DFT results

BaVMnP2 (C2); r2SCAN (remark: doubtful); volume: 20.9 Å^3/atom
Ni8Pt (I4/mmm), ISPIN = 1; r²SCAN+rVV10; volume: 10.9 Å^3/atom
AgAs2K4Rb (R-3m); r2SCAN; volume: 32.9 Å^3/atom
CdBi2S4 (R-3m), -0.75% uniaxial strain along [1-100]; r²SCAN+D3(BJ); volume: 24.2 Å^3/atom
Ca2CuO4Zn (Cmmm); PBEsol; volume: 11.8 Å^3/atom
Ir5P5Ta4 (I-4); PBEsol; volume: 17.6 Å^3/atom
Br6Ge2Pb (C2/m); LDA; volume: 29.3 Å^3/atom
O3RbSn2Tl (R-3m); PBEsol; volume: 22.0 Å^3/atom
CoNiSi (P63/mmc); PBEsol; volume: 10.5 Å^3/atom
Cs2I6LiMn (P-3m1); WC; volume: 36.0 Å^3/atom
NV4 (Pm-3m); PBEsol; volume: 11.7 Å^3/atom
gaspéite (nickel carbonate); PBEsol (remark: not the ground state); volume: 8.7 Å^3/atom; vs experimental value: volume = 9.05 Å³/atom (diffraction)
ordered SrTe0.25Se0.75 (P4/mmm); r2SCAN; volume: 32.7 Å^3/atom
SOI2 (P21/m); r²SCAN+D3(BJ); volume: 30.6 Å^3/atom
Hg2MgTe3 (P-3m1); r2SCAN; volume: 28.0 Å^3/atom
BaHf4O9 (Pmmn); CHGNet 0.3.0 (machine-learned potential); volume: 15.1 Å^3/atom
Ti3Co3GeSi2 (P-6); PBEsol; volume: 12.8 Å^3/atom
RhTeV (F-43m); WC; volume: 18.8 Å^3/atom
BGa2Mn2Y2 (C2/m), ε_biax = +0.5% in the (100) plane; HSE06; volume: 16.8 Å^3/atom
Ti2MnIn (P4/mmm), at 8 GPa; MS-B86bl; volume: 15.2 Å^3/atom
Cu4Cd3PbBi4 (P-43m); PET-OMAD-S (machine-learned potential); volume: 22.8 Å^3/atom
CdPb2SnTe4 (R3m), -1% [0001] uniaxial strain; PET-OMat-S (machine-learned potential); volume: 33.0 Å^3/atom
VFe5Al4 (P4/mmm); SevenNet-l3i5 (machine-learned potential); volume: 11.8 Å^3/atom
C2N3Si3W2 (R3m), under 16 GPa pressure; r2SCAN; volume: 8.5 Å^3/atom
GaInMgSe4 (R3m); revTPSS; volume: 25.8 Å^3/atom
Ti5V4W (P4/mmm), under 4 GPa pressure; r²SCAN+SOC; volume: 14.9 Å^3/atom
K2NiF4-type calcium orthogermanate (I4/mmm), ε_biax = +0.75% in the (001) plane; r2SCAN; volume: 11.8 Å^3/atom; vs experimental value: unstrained Ca2GeO4 (Pnma): volume = 14.46 Å³/atom (295 K, diffraction)
Au2Br3Cs (Cmcm); SevenNet-0 (machine-learned potential) (remark: doubtful: it relaxed to a cell whose proportions differ from the given one's by over 8%); volume: 38.3 Å^3/atom
Al4Ni5W (P4/mmm), ε_biax = +1.5% in the (001) plane; PBEsol; volume: 12.1 Å^3/atom
Rb2Ge2PAs (P3m1); PET-MAD-S 1.6 (machine-learned potential); volume: 27.9 Å^3/atom
Ag5Sn (Amm2); PBEsol; volume: 17.8 Å^3/atom
AgCu4Ru2 (R3m); r2SCAN; volume: 13.1 Å^3/atom